Simulation summary

## HfSiO4 (C2/m)
PBE results
remark: without LO-TO splitting
maximum zone-center phonon frequency (no LO-TO splitting): 815 cm^-1
expt.: HfSiO4 (I41/amd): highest zone-centre phonon = 1018 cm⁻¹ (Raman spectroscopy)

## CsLuSeTe (Pmm2)
PET-MAD-S 1.6 (machine-learned potential) results
remark: without LO-TO splitting
maximum zone-center phonon frequency (no LO-TO splitting): 175 cm^-1

## MoS₂ (molybdenum disulfide), freestanding sheet
r²SCAN results
remark: without LO-TO splitting
maximum zone-center phonon frequency (no LO-TO splitting): 471 cm^-1

## tetragonal Ca₃Ag₂ (P4/mbm)
PBE results
remark: without LO-TO splitting
maximum zone-center phonon frequency (no LO-TO splitting): 179 cm^-1

## orthorhombic Cd₄HgSe₅ (Imm2)
LDA results
remark: without LO-TO splitting
maximum zone-center phonon frequency (no LO-TO splitting): 211 cm^-1

## BiSbSe₂Te, freestanding sheet, ε_biax = +1.5% in plane
LDA results
remark: without LO-TO splitting
maximum zone-center phonon frequency (no LO-TO splitting): 185 cm^-1

## trigonal Al₃As₂Sb (P3m1), (0001)-plane biaxial strain: +0.5%
PBEsol results
remark: without LO-TO splitting
maximum zone-center phonon frequency (no LO-TO splitting): 370 cm^-1

## orthorhombic YPb₂TaO₆ (Amm2), +1.5% strain applied along the [010] axis
PET-OMAD-S (machine-learned potential) results
remark: without LO-TO splitting
maximum zone-center phonon frequency (no LO-TO splitting): 771 cm^-1